At the PBEsol level, VCoSi (space group F-43m, No. 216) (-3% biaxial strain in the (001) plane) shows an average volume per atom of 12.4 Å³/atom. When unstrained VCoSi (Pnma) is measured, the volume is 12.23 Å³/atom (293 K, diffraction).